First-principles data

When Cd$_{2}$MgSe$_{3}$ (P2$_{1}$) (+1% uniaxial strain along [010]) is calculated with vdW-DF, the CBM effective mass is 0.13 m_0.

When SnPb$_{3}$Te$_{4}$ (P4/mmm) (-1.2% biaxial strain in the (001) plane) is calculated with PET-OMAD-S (machine-learned potential), the strain energy is 3.843 meV per atom and the direction-averaged in-plane stress σ$_{ip}$ (positive for tension) is -1.612 GPa.

When orthorhombic SiSe$_{2}$ (+1.5% biaxial strain in the (001) plane) is calculated with r2SCAN+D3(BJ), the lattice parameter a is 6.033 Å, the unit cell dimension b is 9.816 Å, the c is 5.836 Å, the D$_{calc}$ is 3.575 g/cm³, the avg. NN distance r$_{NN}$ is 2.281 Å and the min. Si–1NN distance is 2.281 Å. When SiSe2 (Ibam) is measured, a = 5.76, b = 6.03, c = 9.76 Å (diffraction, on the paper's own axes). When unstrained SiSe2 (Ibam) is measured, the density is 3.65 g/cm³.

We ran DFT-PBE on AlGaO$_{3}$ (R-3) and found that its lattice parameter a is 4.924 Å, its c is 13.39 Å, its D$_{calc}$ is 5.130 g/cm³, its avg. NN distance r$_{NN}$ is 1.897 Å, its min. Al–1NN distance is 1.888 Å and its longest Al–X distance (X = first-shell neighbor) is 1.972 Å.

When PtPdTe$_{2}$ (P-3m1) is calculated with DFT-PBE, the cell volume per atom is 23 Å³/atom.

We ran DFT-PBE on Ir$_{3}$Mo$_{7}$ (P3m1) and found that its cell volume per atom is 15 Å³/atom.

We ran CHGNet 0.3.0 (machine-learned potential) on a sheet of Sc$_{2}$SeTe$_{2}$ and found that its wavenumber of the lowest-lying optical phonon at the Brillouin zone centre (negative if imaginary) is 38.15 cm-1.

We ran DFT-PBE on In2GaAl4P7 (Imm2) (+1% biaxial strain in the (001) plane, other dimensions held) and found that its CBM effective mass is 0.40 m_0.

We ran DFT-r2SCAN on SrCaTi2O6 (I-42m) (-3.6% biaxial strain in the (001) plane) and found that its lattice parameter a is 5.236 Å, its c is 8.046 Å, its D$_{calc}$ is 4.809 g/cm³, its avg. NN distance r$_{NN}$ is 2.037 Å, its min. O–1NN distance is 1.902 Å and its longest O–X distance (X = first-shell neighbor) is 2.011 Å.

When Ti3W3C5 (Cm) (+2.4% biaxial strain in the (001) plane, other dimensions held) is calculated with PET-OMat-S (machine-learned potential), the strain energy is 20.18 meV per atom and the direction-averaged in-plane stress σ$_{ip}$ (positive for tension) is 11.63 GPa.

We ran DFT-PBEsol on Ga$_{2}$ScB$_{3}$N$_{6}$ (Cm) and found that its wavenumber of the lowest-lying optical phonon at the Brillouin zone centre (negative if imaginary) is 76.83 cm-1 and its mean clamped-ion dielectric constant is 6.296.

We ran DFT-r2SCAN on GaIn$_{2}$P$_{2}$As (P3m1) and found that its lattice parameter a is 4.114 Å, its c is 10.13 Å, its D$_{calc}$ is 4.878 g/cm³ and its avg. NN distance r$_{NN}$ is 2.477 Å.